First-principles data

| Compound | Symmetry | System | Functional | Remark | Result | measured |
|---|---|---|---|---|---|---|
| rhombohedral PbK2Se2O8 | No. 166 | -1.6% (11-20) biaxial strain | PBEsol | - | mean atomic volume 14.9 Å³ per atom | - |
| AcSBr | P4/nmm | - | PBEsol+SOC | doubtful: it includes the strain energy of another functional's geometry | heat of formation -2.21 eV per atom | - |
| orthorhombic AgYPbS2Se | No. 63 | - | LDA | doubtful: it includes the strain energy of another functional's geometry | heat of formation -1.05 eV per atom | - |
| orthorhombic NiSc2In2 | No. 69 | - | TM | - | mean atomic volume 19.8 Å³ per atom | - |
| rhombohedral V2TaN3 | No. 155 | - | PBEsol | - | mean atomic volume 9.2 Å³ per atom | - |
| tetragonal Zr2N2O | No. 139 | - | PBEsol | - | heat of formation -2.23 eV per atom | - |
| trigonal Mg3CuNi2 | No. 164 | - | r²SCAN | - | mean atomic volume 14.2 Å³ per atom | - |
| zinc-blende CdTe | F-43m | at 2 GPa | AM05 | - | mean atomic volume 33.6 Å³ per atom | CdTe (F-43m) at ambient pressure: volume 34.01 Å³/atom (diffraction) |